Calculated properties

r2SCAN-L predicts that Zn2GeO4 (Cmmm) has a volume of 10.6 Å³ per atom. Measurements on Zn2GeO4 (R-3) find a volume of 13.41 Å³/atom (diffraction).
r2SCAN gives ZnSc2In (Cmcm) a density of 5.479 g/cm³, a mean distance to the nearest neighbour of 2.937 Å, a lattice constant a of 6.898 Å, a lattice constant b of 9.771 Å, a lattice constant c of 4.858 Å and a mean distance from the Zn site to its 12 nearest neighbours of 3.116 Å.